DFT results

## orthorhombic TiRh (Pmma)
HSEsol results
atomic volume: 14.2 Å3/atom
measured: TiRh (P4/mmm): volume 14.60 Å³/atom (diffraction)

## Si3Ge5 (P-43m)
B3LYP results
calculated bandgap: 1.45 eV

## Ce2O2S (P-3m1)
GGA-PBEsol results
remark: doubtful: the average over energy may be far from the value at the Fermi level itself, and can even change the other way
near-EF spin polarization: 83.59 %

## SrAuO2 (Cmmm)
vdW-DF-cx results
remark: doubtful: it includes the strain energy of another functional's geometry
formation energy per atom: -1.66 eV atom⁻¹

## rhombohedral Pt3Cu2 (R-3m)
DFT-LDA results
remark: doubtful: it includes the strain energy of another functional's geometry
formation energy per atom: -0.09 eV atom⁻¹

## triclinic C16H16N2S4 (P-1), at p = 4 GPa
r²SCAN+D3(BJ) results
effective mass of electrons: 1.58 m_e

## triclinic C18H16N2O4 (P-1), at p = 4.5 GPa
HSE06+D3(BJ) results
calculated bandgap: 3.14 eV

## orthorhombic Ba2HfSTe2Se (Immm), (010) biaxial strain, ε = +1.6%
CHGNet 0.3.0 (machine-learned potential) results
atomic volume: 34.0 Å3/atom

## rhombohedral LiLuS2 (R-3m), (0001) biaxial strain, ε = -1.5%
SCAN results
effective mass of electrons: 0.43 m_e

## C2N2Te3 (Pnma)
mBJ results
remark: doubtful
hole eff. mass (directional harmonic avg.): 1.011 m_e

## monoclinic BaPb5O6 (C2/m)
HSE06 hybrid DFT results
formation energy per atom: -1.17 eV atom⁻¹

## Mn4PdPtNi4 (P4/m)
GGA-PBEsol results
mass per unit volume: 10.16 g/cm^3
mean nearest-neighbour distance: 2.510 Å
lattice parameter a: 6.025 Å
unit-cell parameter c: 3.403 Å
average of the 8 shortest interatomic distances from the Pd site: 2.580 Å

## orthorhombic Ta2Se5 (Cmmm)
r2SCAN meta-GGA results
atomic volume: 28.4 Å3/atom

## monoclinic C7H5P (Pc)
r²SCAN+D3(BJ) results
effective mass of electrons: 2.16 m_e

## MgBAsO5 (P3121)
GGA-PBEsol results
remark: doubtful
hole eff. mass (directional harmonic avg.): 1.812 m_e

## alpha-Bi2O3 (P21/c), +1% uniaxial strain along [100]
SevenNet-l3i5 (machine-learned potential) results
strain energy per atom: 0.277 meV per atom
axial stress under uniaxial loading (tensile positive): 0.515 GPa

## Co4AgTi5 (P4/mmm)
GGA-PBEsol results
remark: doubtful
N(E) within ~0.2 eV of EF: 1.129 states/eV per atom
near-EF spin polarization: 16.60 %

## cubic LaAlF6 (Fm-3m), uniaxially strained by -1% along [110]
HSE06+BSE results
remark: doubtful
Eb^exc of the direct-exciton ground state: 2.870 eV
optical gap (lowest bright exciton): 6.571 eV
refractive index at 589 nm including excitonic effects: 1.418

## C4H6N4O3S2 (P-1)
SevenNet-l3i5+D3(BJ) (machine-learned potential) results
formation energy per atom: -0.36 eV atom⁻¹

## tetragonal Pb2CdHgSe4 (I-42m)
GGA-PBEsol results
mass per unit volume: 6.484 g/cm^3
mean nearest-neighbour distance: 2.723 Å
lattice parameter a: 6.366 Å
unit-cell parameter c: 13.19 Å
average of the 4 shortest interatomic distances from the Pb site: 2.923 Å

## cubic MgTaCo2 (Fm-3m), fixed MgTaIr2 cell
PBEsol+DMFT results
largest long-lived d-shell local moment in the paramagnetic state: 0.518 μ_B
max. instantaneous d moment: 1.500 μ_B
quasiparticle mass renormalization: 2.023

## PbBeZn2Te4 (P3m1)
r2SCAN meta-GGA results
formation energy per atom: -0.40 eV atom⁻¹

## AlB2P2Sb (P3m1)
GGA-PBEsol results
atomic volume: 16.6 Å3/atom

## trigonal Cu2HfP2 (P-3m1)
GGA-PBEsol results
calculated bandgap: 0.00 eV